First-principles data

In experiments on TaC (Fm-3m), the bulk modulus is 344 GPa (room-temperature experiment of Brown et al. 1966). According to PET-OMat-S (machine-learned potential), rock-salt tantalum carbide (Fm$\bar{3}$m, No. 225) has a bulk modulus B$_0$ of 323 GPa.
At the PET-OMAD-S (machine-learned potential) level, As$_2$Ga$_3$Sb (P3m1, No. 156) shows a bulk modulus B$_0$ of 56 GPa.
When InSe (R3m) is measured, the bulk modulus is 24 GPa (γ, single crystal, single-crystal XRD). At the DFT (LDA) level, γ-indium monoselenide (R3m, No. 160) shows a bulk modulus B$_0$ of 37 GPa.
In the lab, GaAs (F-43m) shows a bulk modulus of 76 GPa (polycrystal, 298 K). At the DFT (LDA) level, wurtzite gallium arsenide (P6$_3$mc, No. 186) shows a bulk modulus B$_0$ of 74 GPa.
At the MACE-MPA-0 (machine-learned potential) level, AuCu3-type In$_3$Y (Pm$\bar{3}$m, No. 221) shows a bulk modulus B$_0$ of 55 GPa.
According to SevenNet-0 (machine-learned potential), CdHgSe$_2$ (P3m1, No. 156) has a bulk modulus B$_0$ of 43 GPa.
At the DFT-PBEsol level, AgLi$_3$ (P6$_3$/mmc, No. 194) shows a bulk modulus B$_0$ of 27 GPa.
According to DFT (LDA), SiGe (Imm2) has a bulk modulus B$_0$ of 85 GPa.
At the DFT-PBEsol level, PtHg (P4/mmm) shows a bulk modulus B$_0$ of 179 GPa.
According to rVV10, Zr2SeTe3 (P3m1) has a bulk modulus B$_0$ of 33 GPa.
At the SevenNet-l3i5 (machine-learned potential) level, InO$_3$Ti (R3c, No. 161) shows a bulk modulus B$_0$ of 68 GPa.
At the DFT (LDA) level, InBi (indium bismuthide) (F$\bar{4}$3m, No. 216) shows a bulk modulus B$_0$ of 40 GPa.
According to DFT-PBE, GaInP$_2$ (P$\bar{4}$m2, No. 115) (on the lattice of InGaAs2) has a bulk modulus B$_0$ of 35 GPa.
At the SevenNet-l3i5 (machine-learned potential) level, In$_5$N$_6$Sc (R3, No. 146) shows a bulk modulus B$_0$ of 126 GPa.
According to DFT-PBE, LiPd2Sb (Fm-3m) has a bulk modulus B$_0$ of 106 GPa.
According to SevenNet-l3i5 (machine-learned potential), MnZn$_3$ (Pm$\bar{3}$m, No. 221) (remark: not the ground state) has a bulk modulus B$_0$ of 101 GPa.
At the DFT-PBEsol level, Nb3Se4 (P63/m) shows a bulk modulus B$_0$ of 85 GPa.
According to SevenNet-l3i5 (machine-learned potential), Al$_3$As$_2$BSb$_2$ (Pmm2, No. 25) has a bulk modulus B$_0$ of 61 GPa.
At the PET-OMAD-S (machine-learned potential) level, WGeSi (I4mm) shows a bulk modulus B$_0$ of 200 GPa.
At the SevenNet-0 (machine-learned potential) level, Pt2GaSb (Pmn21) shows a bulk modulus B$_0$ of 124 GPa.
At the rev-vdW-DF2 level, WTe2 (R3m) shows a bulk modulus B$_0$ of 40 GPa.
Experimentally, Cu (Fm-3m) has a bulk modulus of 133 GPa (fcc). According to MS2, fcc copper has a bulk modulus B$_0$ of 195 GPa.
According to DFT-PBEsol, Li$_2$S$_3$ (lithium trisulfide) (Cmc2$_1$, No. 36) has a bulk modulus B$_0$ of 29 GPa.
In the lab, In2S3 (I41/amd) shows a bulk modulus of 57 GPa (powder, 300 K, synchrotron X-ray diffraction in a diamond anvil cell). According to PBE+D3(BJ), gamma-indium(III) sulfide (P$\bar{3}$m1, No. 164) has a bulk modulus B$_0$ of 40 GPa.